Computed values

compound & space group & functional & remark & result & experiment \\
\hline
ScVO$_{4}$ (scandium vanadate) & No. 15 & HSE06 & - & calculated E$_{g}$ (direct) 3.52 eV & ScVO4 (I41/amd): optical gap = 3.49 eV (77 K, lowest band of the luminescence excitation spectrum) \\
CaS$_{4}$Tb$_{2}$ & No. 122 & HSE06 & 4f levels left out & calculated E$_{g}$ (direct) 3.06 eV & - \\
Al$_{2}$BeO$_{6}$Si & No. 2 & r2SCAN & - & calculated E$_{g}$ (direct) 6.48 eV & - \\
PbSnO$_{3}$ (lead metastannate) & No. 74 & HSE06 & - & calculated E$_{g}$ (direct) 3.80 eV & PbSnO3 (Fd-3m): band gap = 2.8 eV (powder, UV-vis diffuse reflectance) \\
As$_{3}$GaIn$_{2}$ & No. 119 & HSE06 & - & calculated E$_{g}$ (direct) 0.51 eV; calculated band gap including spin-orbit coupling 0.38 eV & - \\
Al17O21N3 & Cm & HSE06 & - & calculated E$_{g}$ (direct) 5.80 eV & - \\
F$_{8}$NiTi & No. 62 & HSE06 & - & calculated E$_{g}$ (direct) 3.56 eV & - \\
CdSb2O4 & P42/mbc & HSE06 & - & calculated E$_{g}$ (direct) 3.73 eV; calculated band gap including spin-orbit coupling 3.70 eV; crystallographic density D$_{x}$ 5.48 g/cm³; ΔE vs. competing phases 9 meV/atom & - \\